Co5 Hf1 (F-43m, cubic) / r²SCAN / shear modulus of elasticity 69 GPa / E-modulus 184 GPa
Er4 Ga1 Na3 O32 Pd24 (Im-3, cubic) / r²SCAN / formation enthalpy -1.24 eV atom⁻¹
CuMg2GaTe4 (I-42m) / r²SCAN+rVV10 / bulk modulus B0 46 GPa
Nb3Se8Br4 (C2/m) / r²SCAN+rVV10 / density 4.91 g cm⁻³ / ΔE vs. competing phases 35 meV/atom / cohesive energy per atom 3.98 eV atom⁻¹
Al1 Mn2 O8 Sc3 (P4332, cubic) / r²SCAN+U / magnetic moment 0.00 Bohr magnetons per atom
Mg1 O2 V1 (P2/c, monoclinic) / r²SCAN / bulk modulus B0 177 GPa
N2 O6 Sr1 (P21/m, monoclinic), non-spin-polarized / r²SCAN+rVV10 / mean atomic volume 13.3 Å^3/atom [expt.: N2 O6 Sr1 (Pa-3): volume 13.09 Å³/atom (diffraction)]
Heusler Ru2HfSn (110) surface / r²SCAN / surface energy per unit area 2.19 J/m^2
Ba2 Ca1 Cu2 Si2 (R-3m, rhombohedral) / r²SCAN+rVV10 / calculated energy band gap 0.00 eV
ordered CsIn0.5Al0.5O2 (I-4, tetragonal) / HSE / calculated energy band gap 4.53 eV
Ta2MoBAs (Cmcm) / r²SCAN+rVV10, for its lowest face / E_surf 0.47 J/m^2 / workfunction ϕ 4.54 eV
Y2ThSiON4 (Cmc21) / r²SCAN / formation enthalpy -1.96 eV atom⁻¹